DFT results

* LaCoIn2Bi (P4/mmm): PBEsol C$_{33}$ 115.7 GPa, C$_{44}$ 22.24 GPa, Voigt-Reuss-Hill Poisson ratio ν$_{VRH}$ 0.333, polycrystalline longitudinal elastic wave velocity v$_l$ 3.517 km/s, transverse acoustic velocity v$_T$ in polycrystalline form 1.761 km/s, Debye characteristic temperature from elastic data 201.7 K
* CoIn$_2$ (I4/mcm): r2SCAN (remark: doubtful) C$_{33}$ 234.1 GPa, C$_{44}$ 40.48 GPa, highest zone-center phonon frequency of the computed cell 236.6 1/cm, Voigt-Reuss-Hill Poisson ratio ν$_{VRH}$ 0.276, polycrystalline longitudinal elastic wave velocity v$_l$ 4.554 km/s, transverse acoustic velocity v$_T$ in polycrystalline form 2.533 km/s
* AlB2-type yttrium diboride: HSE06 C$_{33}$ 372.8 GPa, C$_{44}$ 173.6 GPa, Voigt-Reuss-Hill Poisson ratio ν$_{VRH}$ 0.133, polycrystalline longitudinal elastic wave velocity v$_l$ 8.792 km/s, transverse acoustic velocity v$_T$ in polycrystalline form 5.719 km/s, Debye characteristic temperature from elastic data 815.2 K
* TaPtSe$_4$ (P$\bar{3}$m1), 1 + 1 superlattice: rev-vdW-DF2 C$_{33}$ 33.88 GPa, C$_{44}$ 15.41 GPa, Voigt-Reuss-Hill Poisson ratio ν$_{VRH}$ 0.247
* CoNiIr4Si4 (P-3m1), 1 + 1 superlattice: HSE06 C$_{33}$ 457.5 GPa, C$_{44}$ 123.8 GPa, Voigt-Reuss-Hill Poisson ratio ν$_{VRH}$ 0.299, polycrystalline longitudinal elastic wave velocity v$_l$ 5.609 km/s, transverse acoustic velocity v$_T$ in polycrystalline form 3.004 km/s, Debye characteristic temperature from elastic data 423.1 K
* 1T-platinum diselenide (P$\bar{3}$m1): optB88-vdW C$_{33}$ 24.94 GPa, C$_{44}$ 19.13 GPa, Voigt-Reuss-Hill Poisson ratio ν$_{VRH}$ 0.249 [lab value: PtSe2 (layered, P-3m1): C33 31.8 GPa (film, low-frequency Raman and coherent phonon spectroscopy)]